Calculated properties

1. TaNb2O6 (P42/mnm, no. 136), (1 0 0) face, 9.8 Å thick film: PBEsol+DMFT computed E_g 0.46 eV
2. SrPd2P4 (I4/mmm, no. 139), (1 0 0) face, 3.4 Å thick film: DFT-r2SCAN work function 4.79 eV
3. Y4CuZn2Ga (R-3m, no. 166), (11-20) face, 12.4 Å thick film: DFT (LDA) work function 3.74 eV
4. Sc2ZrN3 (P-3m1, no. 164): DFT-r2SCAN E_form -2.15 eV per atom
5. Hf2TiSe4Te2 (Cm, no. 8): MS-B86bl (remark: doubtful: it includes the strain energy of another functional's geometry) E_form -1.08 eV per atom
6. Co2AgAl4 (R3m, no. 160): EAM (force field) (remark: doubtful: it relaxed to a cell whose proportions differ from the given one's by over 8%) volume per atom 15.1 A^3/atom
7. Ag3Cu (P4/mmm, no. 123), (1 1 0) face, 6.0 Å thick film: DFT-PBEsol E_surf 1.21 J/m2
8. Ca4Po3Te (Pm-3m): DFT-HSE06 (remark: doubtful: the differences between the cells may be largely numerical noise or rounding) K_0 39 GPa
9. GeSb2Te4 (R3m, no. 160), palladium replacing germanium, site fraction 1/7: rVV10 (remark: doubtful: the moment doesn't fit the electron count, so bands are partly filled on this k-mesh) total spin moment per cell 1.232 μB, max. atomic spin moment m_s 0.257 μB
10. CaMgSi2P4 (I-4, no. 82), (1 0 0) face, 15.8 Å thick film: DFT-HSE06 (remark: doubtful: it includes the strain energy of another functional's geometry) E_surf 0.84 J/m2
11. Mg3ScZr2 (C2/m, no. 12), titanium replacing zirconium (next to 3 Mg, 3 Sc and 6 Zr), site fraction 1/12: DFT-r2SCAN average DOS within approximately ±0.4 eV of the Fermi level 0.879 states/eV per atom
12. ZnO (I4cm, no. 108): SevenNet-l3i5 (machine-learned potential) volume per atom 13.9 A^3/atom [experimental value: ZnO (P63mc): volume 11.90 Å³/atom (293 K, diffraction)]
13. W3Ni2N (P4132, no. 213): DFT (LDA) (remark: doubtful: it includes the strain energy of another functional's geometry) E_form -0.36 eV per atom
14. BiSF (P63mc, no. 186), (11-20) face, 4.0 Å thick film: r2SCAN+rVV10 computed E_g 2.73 eV
15. KAgCO3 (Ibca, no. 73): DFT (LDA) computed largest gap near E_F 2.216 eV, computed E_LUMO − E_HOMO 2.216 eV
16. SnGe4SiN8 (I-4), Al substituting for Ge, 1 in 8: SevenNet-l3i5 (machine-learned potential) substitutional energy -1.42 eV
17. K8Na3Tl13 (R-3m, no. 166), neutral sodium on the thallium site (next to 5 K, 1 Na and 6 Tl), 24 atoms/cell: HLE17 average DOS within approximately ±0.4 eV of the Fermi level 0.422 states/eV per atom
18. AgCu2PS4 (Pmn21, no. 31), gold replacing phosphorus, site fraction 1/4: DFT (LDA) (remark: doubtful: it includes the strain energy of another functional's geometry) substitutional energy 2.74 eV
19. ordered MgTe0.75S0.25 (Cm, no. 8): DFT-r2SCAN directionally averaged hole effective mass (harmonic mean) 0.560 m₀, isotropic shear modulus μ (Hill approximation) 14.72 GPa, Young's modulus E in the Hill approximation 39.46 GPa, excess enthalpy over a mechanical mixture of P63mc MgTe and P63mc MgS 42.05 meV per atom, VRH Poisson's ratio 0.340, isotropic aggregate V_P 4.181 km s⁻¹
20. Ba2La4Sb3O2 (I4/mmm), (101) surface, 14.5 Å film: BEEF-vdW (remark: doubtful: it includes the strain energy of another functional's geometry) E_surf 0.70 J/m2
21. Cu2SnTe3 (Imm2, no. 44), (1 0 0) face, 6.5 Å thick film: DFT-PBEsol average DOS within approximately ±0.2 eV of the Fermi level 0.382 states/eV per atom
22. TiSn3NbS10 (P3m1): DFT-r2SCAN average DOS within approximately ±0.4 eV of the Fermi level 0.216 states/eV per atom
23. MoCoNi2Si5 (Imm2, no. 44): DFT-r2SCAN E_form -0.29 eV per atom
24. Hf2ZnN, (11-20) slab, film thickness ~10 Å, plane indexed on the ordered lattice, Mn replacing the outermost Zn atoms: DFT-PBEsol magnetization M 0.25 μ_B/atom